DFT results

1. orthorhombic tantalum pentoxide (Cmmm), v_O^0 center (site 3 of 3), 28-atom supercell, O-rich conditions: RPBE (remark: doubtful: it includes the strain energy of another functional's geometry) energy of formation 5.92 eV
2. rhombohedral Mg2PBr (R3m), (11-20) facet, 12.7 Å slab: DFT (PBE) γ_surf 0.34 J/m^2
3. triclinic MoTe4Br (P-1), two-dimensional crystal, 2 ML: r2SCAN meta-GGA conduction-band effective mass 0.40 m_0
4. trigonal ZrSiC2 (P3m1), v_C^0 center (site 3 of 6), 36-atom supercell, elemental reference states: r²SCAN+rVV10 (remark: doubtful: it includes the strain energy of another functional's geometry) energy of formation 2.00 eV
5. Fe2PtPd (Pmmm), (110) surface, 6.5 Å film: DFT (PBEsol) density of states within about 0.2 eV of the Fermi energy 0.853 states/eV per atom, largest on-site spin moment 3.066 μB
6. Rb2S (Pnma), (010) surface, 10.1 Å film: DFT (PBEsol) calculated band gap 1.64 eV
7. 9R-zinc sulfide (R3m), (11-20) facet, 7.7 Å slab: DFT (PBE) conduction band minimum below the vacuum level 3.61 eV [experiment: ZnS (cubic, F-43m): electron affinity 3.9 eV (298 K)]
8. triclinic ordered Hf0.5Ti0.5SiO4 (P1): PBE0 (remark: doubtful: it includes the strain energy of another functional's geometry) alloy formation enthalpy from the C2 parent compounds TiSiO4 and HfSiO4 -3.744 meV/atom
9. cubic germanium telluride, (100) facet, 17.9 Å slab: DFT (PBEsol) IP 4.36 eV
10. orthorhombic KY2CuS4 (Cmcm): DFT (PBEsol) unit-cell edge length a 3.901 angstrom, b 13.32 angstrom, cell parameter along the c axis 13.51 angstrom [experiment: a = 3.947, b = 13.345, c = 13.668 Å (diffraction, on the paper's own axes)]
11. orthorhombic ZrSnGeSiO8 (Imm2): rigid-ion Morse (force field) average volume per atom 10.7 Å³ per atom
12. Sn3SiC4 (P-43m): DFT-LDA directionally averaged hole effective mass (harmonic mean) 0.499 m_0, Voigt–Reuss–Hill shear modulus 105.7 GPa, Young's modulus E in the Hill approximation 260.3 GPa, highest Γ-point phonon frequency of the simulation cell 703.4 cm-1, alloy formation enthalpy from the F-43m parent compounds SiC and SnC 59.71 meV/atom, νH 0.231